First-principles data

We ran HSE06 on the lead mercury sulfide PbHgS<sub>2</sub> (P3m1) (at the lattice parameters of CdHgS<sub>2</sub>) and found that its computed energy gap is 0.62 eV.

We ran HSE06 on Zn<sub>2</sub>Mg<sub>2</sub>S<sub>3</sub>Te (Amm2) (at 3 gigapascals) and found that its computed energy gap is 2.06 eV.

We ran MACE-MPA-0 (machine-learned potential) on the strontium chromium carbide SrCr<sub>2</sub>C<sub>2</sub> (I4/mmm) and found that its bulk modulus B is 103 GPa.

We ran rev-vdW-DF2 on SrMo2Si2C (P4/mmm) and found that its electronic density of states near the Fermi level (within about 0.4 eV) is 0.476 states/eV per atom.

We ran HSE06 on Ti<sub>3</sub>Cu<sub>2</sub>Pd intermetallic (P4/mmm) (remark: doubtful: it includes the strain energy of another functional's geometry) and found that its formation enthalpy is -0.13 eV per atom.

We ran DD-r2SCANH on the lead strontium sulfide PbSr<sub>3</sub>S<sub>4</sub> (P4/mmm) (at the lattice parameters of BaSr<sub>3</sub>S<sub>4</sub>) and found that its computed smallest direct gap is 2.572 eV.

We ran mBEEF on L12 CuAu<sub>3</sub> (+1% biaxial strain parallel to (110)) and found that its atomic volume is 15.8 Å3/atom. Measurements on unstrained CuAu3 (Pm-3m) find a volume of 15.76 Å³/atom (diffraction).

We ran GW (G0W0 from PBE) on CoMn intermetallic (Pm-3m) and found that its electronic density of states near the Fermi level (within about 0.2 eV) is 0.831 states/eV per atom and its spin polarisation of the electronic states near the Fermi level is 88.35 %.

We ran PET-OMat-S (machine-learned potential) on the tantalum niobium nitride TaNbN<sub>2</sub> (Amm2) and found that its transverse elastic wave velocity in the polycrystal is 3.928 km s⁻¹ and its Debye temperature Θ<sub>D</sub> from the average sound velocity is 588.5 K.

We ran SevenNet-l3i5 (machine-learned potential) on the barium vanadium palladium oxide BaV<sub>2</sub>PdO<sub>8</sub> (P-3) (-2% biaxial strain parallel to (11-20)) and found that its atomic volume is 15.0 Å3/atom.

We ran PBEsol on ZrNbGe2Sb2 (P4mm) (remark: without LO-TO splitting) and found that its ω<sub>max</sub>(Γ) is 244 cm-1.

When NaBiF6 (R-3) is calculated with LDA (VWN), the computed smallest direct gap is 3.030 eV.